Simulation summary

formula; symmetry; system; functional; V/N [Å3/atom]; lab value
Ta; Im-3m; -0.75% biaxial strain in the (001) plane; EAM (force field); 18; unstrained Ta (Im-3m): volume = 18.01 Å³/atom (diffraction)
C₆Y; Pm3̄m, cubic; -; PBE; 9; -
beryllium telluride (BeTe); F4̄3m, cubic; -; revTPSS; 23; -
antiperovskite CdNNi₃; -; (001)-plane biaxial strain: +3%; PBEsol; 11; unstrained CdNNi3 (Pm-3m): volume = 11.40 Å³/atom (diffraction)